r²SCAN run on UBaNaN3 (space group C2/c, no. 15) finished: conduction-band density-of-states effective mass = 5.3 m_e, NC (300 K) = 3.1e+20 per cm³, energy difference between the first and second conduction bands = 0.22 eV, hole effective mass = 2.3 m_e, mdh* = 2.4 m_e, effective density of states in the valence band at 300 K = 9.4e+19 per cm³
r²SCAN run on Np2CuLiO2Se2 (space group P-4m2, no. 115) finished: calculated Eg^dir = 1.12 eV, calculated Eg (with SOC) = 1.25 eV
r²SCAN run on Na2CaV4O12 (space group P4/nbm) finished: calculated energy band gap = 3.25 eV [lab value: band gap = 2.92 eV (powder)]
r2SCAN+rVV10 run on Zn2CuRuBa4 (space group P-6m2, no. 187) finished: bulk elastic modulus = 20 GPa
r2SCAN+U+rVV10 shifted to the HSE06 gap run on VCs3Cl7 (space group P4/mbm, no. 127) finished: calculated absorption edge offset above Eg = 0.23 eV, optical absorption edge at 10 μm⁻¹ (direct transitions only) = 2.80 eV, direct optical absorption coefficient α at λ = 589 nm = 0.14 per μm, ideal solar conversion efficiency of a 0.5 micron thick PV cell without phonon-assisted absorption = 14.5 %
r²SCAN run on AlRuFeTa (space group F-43m, no. 216) finished: closest Fe–Al contact distance = 2.61 Å, closest Ta–Fe contact distance = 2.61 Å, closest Ta–Ru contact distance = 2.61 Å
r2SCAN+U run on Na2NiCO7S (space group P21/m, no. 11) finished: ΔE_hull = 56 meV/atom, crystal density = 2.87 g cm⁻³
r2SCAN+rVV10 run on Pa2Rb3S5Cl2 (space group I4/mmm, no. 139) finished: mean atomic volume = 31.4 Å³/atom